Computed values

With DFT (PBE), we obtain for NbWMo6 (Pmmm) (+3.6% uniaxial strain along [100], other dimensions held) a theoretical band-gap energy of 0.00 eV. Calculations on FeCo2Cu (P4/mmm) with DFT (PBE) yield a theoretical band-gap energy of 0.00 eV. With revTPSS, we obtain for otavite (CdCO3) (R-3c) a theoretical band-gap energy of 2.94 eV. In the lab, Ge2Sb2SeTe4 (alloy, R-3m) shows a band gap of 0.59 eV (film, FTIR reflectance and ellipsometry). With GLLB-SC, we obtain for Ge2Sb2SeTe4 (Cm) (remark: doubtful) a theoretical band-gap energy of 0.19 eV.